DFT results

Crystal; Symmetry; Theory; Result; experimental value
trigonal LuGaTeO6; P312; r2SCAN meta-GGA; "computed direct band gap 4.04 eV; computed Eg (with SOC) 3.85 eV"; -
Sc2Rh5ZnB2; P4/mbm; r2SCAN meta-GGA; "mean Sc Bader volume 9.8 Å³; mean Rh Bader volume 17.0 Å³; mean Zn Bader volume 11.6 Å³; mean B Bader volume 7.4 Å³"; -
KTl2VCl5; Immm; r²SCAN+U+rVV10; "density of states effective mass for electrons 3.9 mₑ; conduction-band effective DOS at room temperature 2e+20 per cm³; energy offset of the next same-spin conduction band 0.04 eV; effective mass of a hole (m*h) 12 mₑ; hole DOS effective mass 13 mₑ; VB effective density of states at room temperature 1.1e+21 per cm³"; -
Heusler Au2MnAl; -; r2SCAN meta-GGA; "CIELAB lightness L* 78; a* value 5; CIELAB b* 3; CIELAB chroma 6"; -
La5RuSn3; P63/mcm; r2SCAN meta-GGA; "La–Ru nearest-neighbor distance 2.86 Å; La–Sn nearest-neighbor distance 3.42 Å"; -
tetragonal LaAgCu2F8; I-4; r²SCAN+U; "zz component of the Ag electric-field-gradient tensor in its principal axis system 0.88 ×10²¹ V/m²; EFG asymmetry parameter η at the Ag site 0.00; zz component of the La electric-field-gradient tensor in its principal axis system -2.47 ×10²¹ V/m²; EFG asymmetry parameter η at the La site 0.00; unsigned quadrupole coupling constant (QCC) of La 12.3 MHz; highest ν_NQR(La) 2.64 MHz"; -
monoclinic PaRuIn; C2/m; r2SCAN meta-GGA; "absorptive part of the interband relative permittivity at 3 eV 16; absorptive part of the interband relative permittivity at 5 eV 13"; -
TiNb5Sn2; P-4m2; r2SCAN meta-GGA; "avg. Bader charge (Ti) 1.04 e; avg. Bader charge (Nb) 0.23 e; avg. Bader charge (Sn) -1.09 e"; -
monoclinic Pd3Cu5Au3; Cm; r2SCAN meta-GGA; "elastic constant C44 64.4 GPa; elastic constant C55 30.7 GPa; elastic constant C66 67.7 GPa; elastic constant C15 -11.6 GPa; elastic constant C25 1.6 GPa; elastic constant C35 8.7 GPa"; -
monoclinic C4H2O4N2; P2_1/c; r²SCAN+rVV10; volume 9 Å³ per atom; volume 10.12 Å³/atom (293 K, diffraction)
RbU2O6; Imma; r²SCAN+U; "avg. Bader charge (Rb) 0.93 e; avg. Bader charge (U) 2.97 e; avg. Bader charge (O) -1.15 e"; -
orthorhombic Ba4Bi3O11; Amm2; r2SCAN meta-GGA; volume 18 Å³ per atom; -
cubic VMoCr2; Fm-3m; r2SCAN meta-GGA; density of states at the Fermi level 0.44 per eV per atom; -
BaPdPtAl5; Imm2; r2SCAN meta-GGA; "reflectance at a wavelength of 450 nm 51 %; reflectance at a wavelength of 550 nm 50 %; reflectance at a wavelength of 633 nm 58 %; reflectance at a wavelength of 650 nm 60 %"; -
K2LiScP2; Ibam; r²SCAN+rVV10; VB1–VB2 splitting 0.75 eV; -
ZrMnSi2; Immm; r2SCAN meta-GGA; "absorptive part of the interband relative permittivity at 0.5 eV 60; absorptive part of the interband relative permittivity at 0.75 eV 48; absorptive part of the interband relative permittivity at 1 eV 36; absorptive part of the interband relative permittivity at 1.25 eV 31; absorptive part of the interband relative permittivity at 1.5 eV 25; absorptive part of the interband relative permittivity at 2 eV 19"; -